First-principles data

Task: estimate the DFT-PBEsol result for InSbO$_{3}$ [R3m, #160].
Answer: calculated lowest direct bandgap 3.374 eV

Q: What does HSE06+D3(BJ) give for NbTe$_{2}$IBr [P$\bar{1}$, #2]?
A: The calculated lowest direct bandgap is 0.694 eV.

Task: estimate the DFT-HSE06 result for Cs2LiOCl [P4/mmm].
Answer: calculated lowest direct bandgap 3.473 eV

Task: estimate the DD-r2SCANH result for SnCdBr$_{6}$ [R$\bar{3}$, #148].
Answer: calculated lowest direct bandgap 2.632 eV

Q: What does r2SCAN50 give for In$_{6}$NP$_{4}$As [P3m1, #156]?
A: The calculated lowest direct bandgap is 1.962 eV.

Q: What does DFT-HSE06 give for Cu$_{2}$BaO$_{2}$ [I4$_{1}$/amd, #141]?
A: The calculated lowest direct bandgap is 2.675 eV.

Q: What does DFT-HSE06 give for ordered Sc$_{0.25}$In$_{0.5}$Al$_{0.25}$N [C2/m, #12]?
A: The calculated lowest direct bandgap is 3.059 eV.

Task: estimate the rev-vdW-DF2 result for ordered In$_{0.25}$Al$_{0.75}$P [Pmm2, #25].
Answer: calculated lowest direct bandgap 1.521 eV

Task: estimate the SOGGA11-X result for cubic ZrO$_{2}$ [Fm$\bar{3}$m, #225].
Answer: calculated lowest direct bandgap 7.583 eV
As measured, ZrO2 (monoclinic, P21/c) has a smallest direct gap of 5.3 eV (electron energy loss spectroscopy).

Q: What does DSH give for InZn$_{3}$AgS$_{5}$ [P1, #1] (at 4 GPa)?
A: The calculated lowest direct bandgap is 3.127 eV.

Task: estimate the DFT-r2SCAN result for La3NOS2 [C2/m] (+0.75% shear strain between [100] and [010]).
Answer: calculated lowest direct bandgap 2.280 eV

Task: estimate the GLLB-SC result for CuMgKS$_{2}$ [P2/c, #13] (at 1.5 GPa).
Answer: calculated lowest direct bandgap 5.007 eV

Task: estimate the DFT-HSE06 result for wurtzite BP [P6$_{3}$mc, #186] (-3% biaxial strain in the (0001) plane, other dimensions held).
Answer: calculated lowest direct bandgap 3.582 eV
When BP (F-43m) is measured, the smallest direct gap is 4.25 eV (film, photo- and electroreflectance).

Q: What does DFT-HSE06 give for AgSeO3 [P21/m] (+1.5% biaxial strain in the (001) plane)?
A: The calculated lowest direct bandgap is 2.434 eV, the energy difference ΔE with respect to the unstrained lattice is 2.101 meV per atom and the average in-plane normal stress (+ tensile, − compressive) is 1.722 GPa.

Q: What does MVS give for LuGa2N3 [Imm2]?
A: The calculated lowest direct bandgap is 2.721 eV.

Q: What does DFT-HSE06 give for zircon-type VScO$_{4}$?
A: The calculated lowest direct bandgap is 4.174 eV.
Measurements on it find an optical gap of 3.49 eV (77 K, lowest band of the luminescence excitation spectrum).

Q: What does DFT-HSE06 give for InAgSiS$_{4}$ [I$\bar{4}$, #82]?
A: The calculated lowest direct bandgap is 3.125 eV.

Task: estimate the DD-RSH-CAM result for BaMg2S3 [Immm].
Answer: calculated lowest direct bandgap 3.769 eV

Q: What does GFN1-xTB (tight binding) give for GeSi$_{2}$ [Imma, #74] (-3% biaxial strain in the (001) plane, other dimensions held) (remark: doubtful: the gap is so narrow that the bands may be crossed or inverted)?
A: The calculated lowest direct bandgap is 0.650 eV.

Q: What does DD-RSH-CAM give for Mg2Si2PSbAs2 [C2] (-3% biaxial strain in the (001) plane)?
A: The calculated lowest direct bandgap is 1.445 eV.

Task: estimate the DFT-PBEsol result for Ca3PBrI2 [Pm] (on the lattice of Cd3PBrI2).
Answer: calculated lowest direct bandgap 2.010 eV

Q: What does DFT-r2SCAN give for MgPb5SSe5 [P2/m] (+4.5% biaxial strain in the (001) plane, other dimensions held)?
A: The calculated lowest direct bandgap is 0.930 eV.

Task: estimate the B1WC result for HgSc2Se4 [P-42m].
Answer: calculated lowest direct bandgap 2.180 eV

Task: estimate the DFT-HSE06 result for chalcopyrite AlAgSe$_{2}$.
Answer: calculated lowest direct bandgap 2.312 eV
Measurements on it find a band gap of 2.55 eV.

Q: What does CAM-B3LYP give for ordered SrSe$_{0.25}$Te$_{0.75}$ [Cmmm, #65]?
A: The calculated lowest direct bandgap is 5.243 eV, the G$_{H}$ is 24.13 GPa, the modulus of elasticity (Hill average) is 59.32 GPa, the Voigt-Reuss-Hill Poisson ratio ν$_{VRH}$ is 0.229, the aggregate compressional wave velocity V$_{P}$ is 3.851 km s⁻¹ and the speed of sound (shear waves, polycrystal) is 2.283 km s⁻¹.

Task: estimate the evGW0@r2SCAN result for SnGe3S8 [P-4] (on the lattice of SnGe3Se8).
Answer: calculated lowest direct bandgap 3.987 eV

Q: What does DD-PBE0 give for PtK$_{2}$H$_{4}$ [I4/mmm, #139]?
A: The calculated lowest direct bandgap is 5.247 eV.

Task: estimate the DFT-HSE06 result for Hg3S2Se [C2/c] (on the lattice of Pb3S2Se).
Answer: calculated lowest direct bandgap 0.902 eV

Q: What does HSE12+SOC give for MgLa2GeO6 [R-3]?
A: The calculated lowest direct bandgap is 6.662 eV.

Task: estimate the GW (G0W0 from r2SCAN) result for SrAl2S4 [I422] (+0.8% biaxial strain in the (110) plane).
Answer: calculated lowest direct bandgap 5.790 eV

Q: What does LAK give for ordered Ga$_{0.25}$Al$_{0.75}$N [P$\bar{4}$3m, #215] (+1.5% biaxial strain in the (001) plane)?
A: The calculated lowest direct bandgap is 4.204 eV.
When Ga0.25Al0.75N (alloy, wurtzite, P63mc) is measured, the band gap is 5.25 eV (film, 300 K, deep-UV photoluminescence).

Q: What does DD-RSH-CAM+SOC give for WCs$_{2}$O$_{2}$S$_{2}$ [C2/c, #15] (-0.75% biaxial strain in the (001) plane)?
A: The calculated lowest direct bandgap is 5.217 eV.